Simulation summary

compound; symmetry; system; theory; remark; result; experiment
Bi1 Cd1 Cl1 O2; P2_1/m; -; GGA-PBEsol; -; energy of formation -1.24 eV/atom; -
C6 Hf1 Nb3 Ta2; P4mm; -; LDA; -; density of states within about 0.4 eV of the Fermi level 0.343 states/eV per atom; -
As2 Cs2 Si1; Ibam; -; r²SCAN; -; volume 36.2 Å³/atom; volume = 35.06 Å³/atom (diffraction)
BaCaAg2Te2F2; P4mm; at 2 GPa; rVV10; -; calculated band gap 1.31 eV; -
WFeIrRh; I-4m2; -; GGA-PBEsol; -; net moment 0.57 μB/atom; -
BaSr2CaS4; Cmmm; -; PET-OMAD-S+D3(BJ) (machine-learned potential); -; volume 25.7 Å³/atom; -
La3Cd2; I4/mmm; -; HSE; -; "density of states within about 0.4 eV of the Fermi level 0.972 states/eV per atom; highest zone-centre vibration of the computed cell 124.5 cm⁻¹"; -
AuCd-type MoIr; -; (001) biaxial strain, ε = +2%; HSE; doubtful: differences from other cells or methods may come from unequal k-meshes, smearings or other settings; lowest optical phonon at the zone centre (negative if imaginary) -124.6 cm⁻¹; -